{"compound": "Ga₂Li₂SiGe₃O₁₂", "space_group": "P1, triclinic", "method": "PBE", "calculated energy gap [eV]": 3.07}
{"compound": "ordered Pd₂Ge₀.₅Si₀.₅", "space_group": "P-6m2, hexagonal", "method": "PBEsol", "near-Fermi-level density of states (DOS, window half-width ≈ 0.2 eV) [states/eV per atom]": 0.489}
{"compound": "rock salt lead telluride", "system": "(111) plane strained biaxially by +1.6%", "method": "GW (G0W0@PBE)", "calculated energy gap [eV]": 0.67, "lab value": "unstrained PbTe (rock salt, Fm-3m): band gap = 0.19 eV (4 K, earlier experiment)"}
{"compound": "MgSiO₃ (magnesium metasilicate)", "space_group": "C2/m, monoclinic", "system": "(001) plane strained biaxially by -1%", "method": "LDA", "calculated energy gap [eV]": 4.40, "lab value": "unstrained MgSiO3 (enstatite, Pbca): band gap = 8.8 eV (300 K, normal-incidence specular reflectance)"}
{"compound": "ordered GaSe₀.₅S₀.₅", "space_group": "P6₃mc, hexagonal", "method": "HSE06@PBE", "calculated energy gap [eV]": 1.94}
{"compound": "Ga₄N₃P", "space_group": "P-43m, cubic", "method": "r2SCAN", "K0 [GPa]": 153}
{"compound": "InGaZnO4", "space_group": "R3m", "system": "-3.6% uniaxial strain along [0001]", "method": "PBEsol", "remark": "doubtful: the differences between the cells may be largely numerical noise or rounding", "me* [m_e]": 0.19, "lab value": "unstrained InGaZnO4 (amorphous): electron mass = 0.34 m_e"}
{"compound": "cobalt nickel silicide CoNi₃Si₈", "space_group": "I4/mmm, tetragonal", "method": "rev-vdW-DF2", "remark": "doubtful", "near-Fermi-level density of states (DOS, window half-width ≈ 0.4 eV) [states/eV per atom]": 0.168}